Calculated properties

| Formula | Space group | System | Functional | Remark | low-frequency dielectric constant | measured |
|---|---|---|---|---|---|---|
| cubic BaHF | No. 216 | - | DFT-LDA | - | 8.8 | - |
| GaInB2N4 | P2/m | - | DFT (PBEsol) | - | 15.0 | - |
| theta-Al2O3 | - | uniaxial [001] strain of +2%, laterally clamped | DFT (PBEsol) | - | 9.0 | unstrained Al2O3 (alumina): static permittivity 9.9 (ceramic) |
| cubic ScAl3N4 | No. 221 | - | DFT (PBEsol) | - | 33.8 | Sc0.25Al0.75N (alloy, wurtzite, P63mc): static permittivity 22 (film, along c, 300 K, capacitance-voltage) |
| InAlP2 | P-4m2 | +1% biaxial strain in the (001) plane | DFT (PBE) | - | 12.3 | - |
| KO3Br | R3m | -3% biaxial strain in the (0001) plane, other dimensions held | DFT (PBE) | - | 5.9 | unstrained KO3Br (R3m): static permittivity 7.3 (298 K, at 2 MHz) |
| monoclinic ScTaO4 | No. 7 | - | DFT (PBEsol) | - | 22.2 | - |
| rhombohedral Tl3SbS3 | No. 160 | [11-20] axis strained uniaxially by +0.75% | DFT (PBEsol) | doubtful | 25.2 | - |
| AlN | Fm-3m | - | PBE+D3 | - | 18.3 | AlN (wurtzite, P63mc): static permittivity 9.14 |
| rock-salt KCl | Fm-3m | - | DFT (PBE) | - | 5.6 | static permittivity 4.84 (tabulated) |
| tetragonal LiScO2 | No. 141 | - | DFT (PBEsol) | - | 24.0 | - |
| hexagonal GaN | No. 194 | - | DFT (PBE) | - | 67.9 | GaN (wurtzite, P63mc): static permittivity 10 |
| wurtzite MgO | P63mc | +3% biaxial strain in the (11-20) plane, other dimensions held | DFT (PBEsol) | - | 6.5 | unstrained MgO (halite, Fm-3m): static permittivity 9.7 |
| orthorhombic HfSnO4 | No. 65 | biaxially strained by +1% in the (001) plane | DFT (PBE) | - | 18.4 | - |
| rhombohedral Li2TaSbO6 | No. 146 | - | DFT (PBEsol) | - | 23.2 | - |
| tetragonal LaCuOSe | No. 129 | biaxially strained by +3% in the (001) plane | DFT (PBEsol) | - | 24.0 | - |
| ScGaN2 | R-3m | - | DFT (PBEsol) | - | 46.2 | - |
| CuAu-ordered Ga2PAs | No. 115 | - | DFT (PBEsol) | doubtful | 14.0 | - |
| monoclinic SiGeN2O | No. 4 | biaxially strained by +2% in the (100) plane | DFT (PBEsol) | - | 6.9 | - |
| orthorhombic BaCl2 | Pnma | - | DFT (PBEsol) | - | 10.4 | static permittivity 9.81 (298 K) |
| orthorhombic SnGeO4 | No. 65 | biaxially strained by -2% in the (001) plane | DFT (PBEsol) | doubtful | 13.5 | - |
| 2H-WSe2 | - | biaxially strained by +3% in the (0001) plane | PBE+D3(BJ) | doubtful | 13.6 | unstrained WSe2 (P63/mmc): static permittivity 16 (in the basal plane) |
| tetragonal Li2PtF6 | No. 136 | biaxially strained by +2% in the (001) plane | DFT (PBEsol) | - | 6.4 | - |
| hexagonal CuGaO2 | No. 194 | lattice fixed to that of CuAlO2 | DFT (PBEsol) | - | 10.2 | - |
| Zr3N4 | I-43d | - | DFT (PBEsol) | - | 18.8 | Zr3N4 (amorphous): static permittivity 36 (film, grown by atomic layer deposition) |
| α-quartz GeO2 | - | biaxially strained by +1% in the (0001) plane | DFT (PBEsol) | - | 6.3 | unstrained GeO2 (P42/mnm): static permittivity 14.5 (single crystal, in the basal plane, infrared reflectance) |
| rhombohedral BAlNP | No. 160 | biaxially strained by -1% in the (0001) plane | DFT (PBEsol) | - | 9.8 | - |
| tetragonal NaScO2 | No. 141 | at a pressure of 3 GPa | DFT (PBEsol) | doubtful | 31.6 | - |
| tetragonal Rb2ClBr | No. 123 | biaxially strained by -1.5% in the (001) plane | DFT (PBE) | - | 8.6 | - |
| trigonal MgZnO2 | No. 156 | [11-20] axis strained uniaxially by -0.8% | DFT (PBE) | - | 7.8 | - |
| GeSiO4 | Cmmm | at 2 GPa | DFT (PBE) | - | 13.0 | - |
| B1 SrTe | - | - | DFT (PBEsol) | - | 11.5 | - |